Calculated properties

| formula | space group | system | theory | result | experiment |
|---|---|---|---|---|---|
| PtPd₃SiGe₃ | Pm, monoclinic | +2% biaxial strain parallel to (001) | PBE | a-axis lattice constant 5.906 Å; unit-cell parameter b 3.675 Å; unit-cell parameter c 6.114 Å; D_calc 9.514 g/cm^3; average nearest-neighbor distance ⟨d_NN⟩ 2.510 Å; shortest center-to-vertex distance in the Ge coordination polyhedron 2.530 Å | - |
| LiScAs2O7 | C2 | -2.4% uniaxial strain along [100] | PBEsol | a-axis lattice constant 6.603 Å; unit-cell parameter b 8.633 Å; unit-cell parameter c 4.915 Å; D_calc 3.832 g/cm^3; average nearest-neighbor distance ⟨d_NN⟩ 1.760 Å; shortest center-to-vertex distance in the Li coordination polyhedron 2.057 Å | LiScAs2O7 (C2): a = 6.79, b = 8.532, c = 4.845 Å (single crystal, 293 K, single-crystal X-ray diffraction, on the paper's own axes) |
| rock-salt barium monoselenide | - | pressure: 0.5 GPa | PBEsol | a-axis lattice constant 6.524 Å; D_calc 5.175 g/cm^3; average nearest-neighbor distance ⟨d_NN⟩ 3.262 Å; shortest center-to-vertex distance in the Se coordination polyhedron 3.262 Å; maximum first-shell bond length around selenium 3.262 Å; relative change in volume ΔV/V_0 -1.191 % | BaSe (cubic, Fm-3m) at ambient pressure: a = 6.6 Å (298 K), density = 5.02 g/cm³ (298 K) |
| Mo3VS7Se | P3m1 | - | rev-vdW-DF2 | a-axis lattice constant 3.183 Å; unit-cell parameter c 24.57 Å; D_calc 4.946 g/cm^3; average nearest-neighbor distance ⟨d_NN⟩ 2.407 Å; shortest center-to-vertex distance in the Se coordination polyhedron 2.526 Å; maximum first-shell bond length around selenium 2.526 Å | - |
| rock-salt magnesium monoxide | - | -0.8% [111] uniaxial strain | LDA | a-axis lattice constant 4.155 Å; D_calc 3.733 g/cm^3; average nearest-neighbor distance ⟨d_NN⟩ 2.077 Å; shortest center-to-vertex distance in the Mg coordination polyhedron 2.077 Å; maximum first-shell bond length around magnesium 2.077 Å; average transverse strain 0.136 % | unstrained MgO (fcc, Fm-3m): a = 4.2 Å; unstrained MgO (periclase, Fm-3m): density = 3.6 g/cm³ (298 K) |
| YScO3 | R-3 | - | r2SCAN | a-axis lattice constant 5.551 Å; unit-cell parameter c 14.73 Å; D_calc 4.610 g/cm^3; average nearest-neighbor distance ⟨d_NN⟩ 2.117 Å; minimum nearest-neighbour distance for Sc 2.093 Å | YScO3 (perovskite, Pnma): density = 4.931 g/cm³ (from unit-cell volume) |
| Bi4AsO4I | C2/m | - | r2SCAN | a-axis lattice constant 13.02 Å; unit-cell parameter b 3.916 Å; unit-cell parameter c 8.254 Å; D_calc 8.984 g/cm^3; average nearest-neighbor distance ⟨d_NN⟩ 2.423 Å; conventional unit-cell parameter β 104.6 degrees | - |
| Hf2CoPt3Si4 | P-4m2 | +3% biaxial strain in the (001) plane | PBE | a-axis lattice constant 4.021 Å; unit-cell parameter c 9.798 Å; D_calc 11.67 g/cm^3; average nearest-neighbor distance ⟨d_NN⟩ 2.474 Å; shortest center-to-vertex distance in the Hf coordination polyhedron 3.038 Å; maximum first-shell bond length around hafnium 3.256 Å | - |